| Compound | Space group | Case | Method | Calculated direct gap E_g,dir [eV] | experimental value |
|---|---|---|---|---|---|
| RhAsP | P21/c | - | r2SCAN | 0.708 | - |
| CdHg2SeTe2 (100) | Imm2, #44 | 9.0-Å-thick slab | PBEsol | 0.640 | - |
| Ge2SSe | Pmc21, #26 | free-standing 2D crystal, 2-layer | HSE06@PBE | 1.788 | bulk Ge2SSe (alloy, Pnma): smallest direct gap 1.38 eV (polarised absorption and photoreflectance) |
| rubidium yttrium scandium sulfide (Rb2YScS4) | P-3m1, #164 | (11-20) slab, 3.9-Å-thick slab | HISS | 4.295 | - |
| CsRbCaCl4 | I4mm | (100) surface, 5.3 Å film | vdW-DF-C09 | 5.552 | - |
| magnesium cadmium selenide (MgCdSe2) | Cm, #8 | (010) slab, 4.3-Å-thick slab | HSE06 | 3.365 | - |
| CdAt2 | P-3m1, #164 | free-standing 2D crystal, 3-layer | TPSS | 1.791 | - |
| MgPbSSe (11-20) | P-6m2, #187 | 10.0-Å-thick slab | HISS | 1.895 | - |